Computed values

Task: estimate the PBEsol+D3(BJ)+SOC result for CdZnS2 (P-4m2).
Answer: hole mass (harmonic mean over directions) 0.345 m_e

Task: estimate the DFT-PBEsol result for hexagonal hafnium diboride.
Answer: lattice constant a 3.125 Å, lattice constant c 3.451 Å, density 11.38 g/cm³, mean distance to the nearest neighbour 2.035 Å and mean distance from Hf to its 12 nearest neighbours 2.497 Å
As measured, HfB2 (P6/mmm) has a = 3.142, c = 3.476 Å and a density of 10.96 g/cm³ (hexagonal).

Task: estimate the DFT (LDA) result for ε-HfH2 (I4/mmm) (remark: doubtful).
Answer: mean Fermi velocity 5.030 10⁵ m/s

Q: What does BLYP give for tantalum phosphide (I41md, tetragonal)?
A: The lowest optical phonon at the zone centre (negative if imaginary) is 127.4 cm⁻¹.

Q: What does DFT (LDA) give for zinc-blende beryllium telluride?
A: The shear modulus (Hill average) is 43.53 GPa, the Young's modulus (Hill average) is 106.7 GPa, the elastic constant C11 is 107.2 GPa, the elastic constant C12 is 43.31 GPa, the elastic constant C44 is 53.56 GPa and the Poisson's ratio (Hill average) is 0.225.
Experimentally, BeTe (F-43m) has a C11 of 89 GPa (film, Raman frequencies of folded acoustic phonons).

Q: What does DFT-PBEsol give for BAl2As3 (I-4m2, tetragonal)?
A: The calculated smallest direct gap is 0.814 eV.

Task: estimate the SevenNet-l3i5 (machine-learned potential) result for Cu3La2AlO6 (C2/m, monoclinic) (remark: doubtful: the cell and its end members may not have kept one structure).
Answer: energy of mixing from CuAlO2 and CuLaO2 in the R-3m structure 114.4 meV/atom

Q: What does GFN1-xTB (tight binding) give for copper (biaxially strained by +0.75% in the (001) plane)?
A: The energy relative to the unstrained cell is 0.219 meV/atom and the mean in-plane stress, positive in tension is 0.296 GPa.

Task: estimate the DFT-PBEsol result for CsCl-type LaCd (P = 1 GPa).
Answer: bulk modulus 55 GPa

Task: estimate the DFT (LDA) result for Cd2PbS3 (I-4m2) (remark: doubtful: it includes the strain energy of another functional's geometry).
Answer: formation energy -0.53 eV/atom

Q: What does PET-OMat-S+D3(BJ) (machine-learned potential) give for orthorhombic iron diselenide?
A: The formation energy is -0.46 eV/atom.
Measurements on it find a formation enthalpy of -108.7 kJ/mol (powder, 298.15 K, assessed thermochemical data).

Task: estimate the DFT-PBE result for AlBP2 (P-4m2, tetragonal).
Answer: volume 16.0 Å³/atom

Q: What does DFT-r2SCAN give for InAlN2 (P3m1, trigonal) (biaxially strained by +1.6% in the (0001) plane)?
A: The volume is 13.2 Å³/atom.

Task: estimate the DFT-r2SCAN result for aurous sulfide (Pn-3m, cubic).
Answer: lattice constant a 5.276 Å, density 9.634 g/cm³ and mean distance to the nearest neighbour 2.285 Å
Experimentally, it has a = 5.02 Å (Cu2O type, metastable compound) and a density of 11 g/cm³ (cubic, 298 K).

Q: What does AM05 give for A15 triniobium tin (Pm-3n, cubic)?
A: The density of states within about 0.4 eV of the Fermi level is 1.208 states/eV per atom.

Q: What does DFT-PBE give for Al3PSb2 (Imm2, orthorhombic)?
A: The volume is 27.0 Å³/atom.